Calculated properties

Within MN15-L, BiScBa2N6 [P4/mmm] (SL with (m, n) = (1, 1)) is found to have a density of states within about 0.4 eV of the Fermi level of 0.978 states/eV per atom.
TlAuSc2 [P4/mmm] was studied in DFT (PBEsol), where its density of states within about 0.4 eV of the Fermi level equals 0.873 states/eV per atom.
Zr2Si [P4/nmm] was studied in hybrid DFT (HSE06), where its bulk modulus equals 125 GPa.
In2SeSH2 [Pm] (SL with (m, n) = (2, 2)) was studied in HSE06+D3, where its volume equals 24 Å³/atom.
RhCoNb6 [Pm-3] (SL with (m, n) = (1, 1)) was studied in r2SCAN+rVV10, where its formation energy equals -0.2 eV/atom.
CdCaSi2O6 [P4/mmm] (SL with (m, n) = (1, 1)) was studied in DFT (r2SCAN), where its electron effective mass equals 0.60 m_e.
CoNiPt2 [Pmmm] (3 + 3 superlattice) was studied in DFT (PBEsol), where its density of states within about 0.4 eV of the Fermi level equals 1.325 states/eV per atom, its spin polarisation near the Fermi level equals -41.01 % and its largest spin moment on one atom equals 1.845 μB.
InNb2TiMg2 [Amm2] (SL with (m, n) = (1, 1)) was studied in DFT (PBEsol), where its formation energy equals 0.2 eV/atom.
Within hybrid DFT (HSE06), NbW5 [C2/m] is found to have a volume of 16 Å³/atom.
Within B1WC, BiSbTe2Se2 [C2/m] (2 + 2 superlattice) is found to have a theoretical band gap of 1.1 eV.
Within hybrid DFT (HSE06), Nb2ZrHf [Cmm2] is found to have a density of states within about 0.4 eV of the Fermi level of 1.091 states/eV per atom.
Within SCAN, In2Ru [P4/mmm] is found to have a density of states within about 0.4 eV of the Fermi level of 0.449 states/eV per atom.
WCrB8 [P2/m] (SL with (m, n) = (1, 1)) was studied in DFT (PBEsol), where its density of states within about 0.4 eV of the Fermi level equals 0.126 states/eV per atom.
Within v2-sregTM, a sheet of Te2As2S is found to have an ionization potential of 4.9 eV.
Co3Mn [P4/mmm] was studied in DFT (PBEsol), where its spin polarisation near the Fermi level equals -22.14 % and its largest spin moment on one atom equals 2.809 μB. As measured, Co0.75Mn0.25 (alloy, Fm-3m) has an ordered moment of 0.6 μB (for Co, average moment).
Within SevenNet-0 (machine-learned potential), CaIrPtSiGe [Pmm2] (1 + 1 superlattice) is found to have a formation energy of -0.8 eV/atom.
Within hybrid DFT (HSE06), CuCaBaLiO4 [Pmm2] (SL with (m, n) = (2, 2)) is found to have a mean distance from Ba to its 8 nearest neighbours of 2.683 Å.
TiVN2 [R-3m] (2 + 2 superlattice) was studied in DFT (r2SCAN), where its volume equals 9 Å³/atom.
Within MS-B86bl, KDyO2 [R-3m] is found to have a spin polarisation near the Fermi level of -100 % and a largest spin moment on one atom of 4.758 μB.
Within DFT (r2SCAN), SrCsSb [P4/nmm] is found to have a volume of 48 Å³/atom.
Within HSE06+BSE, AlIrBe4 [F-43m] is found to have a median energy of the optical transitions of 4.042 eV.
Within DFT (r2SCAN), V2CGe [P63/mmc] is found to have a density of 6.599 g/cm³, a mean distance to the nearest neighbour of 2.177 Å, a lattice constant a of 3.001 Å, a lattice constant c of 12.03 Å and a mean distance from Ge to its 12 nearest neighbours of 2.802 Å. Experiment gives it a density of 6.49 g/cm³ (theoretical density from lattice parameters) and a = 3.003, c = 12.256 Å (powder XRD).
Within SevenNet-0 (machine-learned potential), LiCoIrSi [R-3m] (2 + 2 superlattice) is found to have a formation energy of -0.5 eV/atom.
VNbAl2O8 [F-43m] (SL with (m, n) = (1, 1)) was studied in DFT (LDA) (remark: doubtful: it includes the strain energy of another functional's geometry), where its formation energy equals -2.9 eV/atom.